HSE06@PBE predicts that ZrSiC2 in No. 156 (+1.5% (0001) biaxial strain) has a calculated VBM–CBM gap of 1.14 eV.
r2SCAN predicts that Co3Pt4Cu5 in P3m1 has a density of states within about 0.4 eV of the Fermi energy of 0.651 states/eV per atom, an electron spin polarization in an energy window around EF of -30.66 %, a G_VRH of 70.13 GPa, an aggregate Young's modulus Y (VRH) of 188.8 GPa, a single-crystal elastic constant C11 of 367.2 GPa and a single-crystal elastic constant C12 of 162.4 GPa.
r2SCAN+rVV10 gives NiGeO2 in No. 129 a mass density of 5.529 g cm⁻³, a nearest-neighbor distance averaged over all atoms of 1.910 Å, a unit-cell edge length a of 3.607 Å, a c-axis length of 7.538 Å and a mean distance d_avg of the 4 nearest atoms from the Ni site of 1.853 Å.
PBEsol gives ZrIr2Si3 in No. 139 an E_f of -0.84 eV/atom.
PBEsol gives TaNbFe in No. 69 an atomic volume of 15.2 A^3/atom.
vdW-DF-cx gives ZrNiSb in No. 63 a density of states within about 0.2 eV of the Fermi energy of 0.711 states/eV per atom.
PET-MAD-S 1.6 (machine-learned potential) gives Y2Si2O7 in Fd-3m (+1% uniaxial strain along [110]) an atomic volume of 10.2 A^3/atom. As measured, unstrained Y2Si2O7 (C2/m) has a volume of 12.92 Å³/atom (280 K, diffraction).
PET-OMat-S (machine-learned potential) gives GdCdAsO in No. 129 (-2.4% (001) biaxial strain) an atomic volume of 19.3 A^3/atom.